DFT results

(111)-oriented antifluorite rubidium selenide surface (#225), slab thickness = 18.4 Å
functional: HSE06@PBE
ionisation energy: 3.72 eV

GeS2Se2Sn (#6), sheet, 2 monolayers
functional: PBE+D3(BJ)
remark: doubtful
ionisation energy: 6.15 eV

AlSb (F-43m), (110) surface, 8.8 Å film
functional: DFT-HSE06
ionisation energy: 5.31 eV
observed: ionisation energy = 5.22 eV (single crystal, (110) face, 2e+17 carriers per cm³, 300 K, p-type, photoemission threshold)

PtS3SeSn (#6), sheet, 2 monolayers
functional: HSE06@PBE
remark: doubtful
ionisation energy: 6.66 eV

(11-20)-oriented As2CaCd2 surface (#164), slab thickness = 4.4 Å
functional: WC
ionisation energy: 4.69 eV

(110)-oriented zinc blende ZnSe surface, slab thickness = 14.2 Å
functional: PBEsol+D3(BJ)
ionisation energy: 5.71 eV
observed: ionisation energy = 6.82 eV ((110) face)

alpha-stannous oxide, sheet, 4 monolayers
functional: DFT (LDA)
ionisation energy: 4.36 eV
observed: SnO (P4/nmm): ionisation energy = 4.65 eV (film, p-type, measured in air, photoelectron spectroscopy in air)

ilmenite CdSnO3 (R-3), (0001) surface, 4.9 Å film
functional: DFT (LDA)
ionisation energy: 6.43 eV

(010)-oriented orthorhombic zinc silicon nitride surface (#33), slab thickness = 9.5 Å
functional: PBE+D3(BJ)
ionisation energy: 6.02 eV

Ta3N5 (Cmcm), (001) surface, 10.2 Å film
functional: DFT-PBEsol
ionisation energy: 4.76 eV
observed: Ta3N5 (orthorhombic, Cmcm): ionisation energy = 6.2 eV (nanostructure, UPS)

(100)-oriented Mg3SSe2 surface (#119), slab thickness = 8.3 Å
functional: HSE06@PBE
ionisation energy: 6.92 eV

(110)-oriented Se4SnTi surface (#74), slab thickness = 7.8 Å
functional: DFT-PBE
ionisation energy: 5.68 eV